Computed values

Ga$_2$Y [P6/mmm] | PBE+D3 | ΔE$_f$ -0.71 eV/atom [measured: formation enthalpy = -204.3 kJ/mol, or -0.7058 eV/atom (powder, high-temperature direct synthesis calorimetry)]
Mo$_2$C [Pbcn] | PET-MAD (a learned potential that was trained on r²SCAN), at its own relaxed structure and not DFT's | ΔE$_f$ -0.12 eV/atom [measured: formation enthalpy = -0.181 eV/atom (orthorhombic, 298 K)]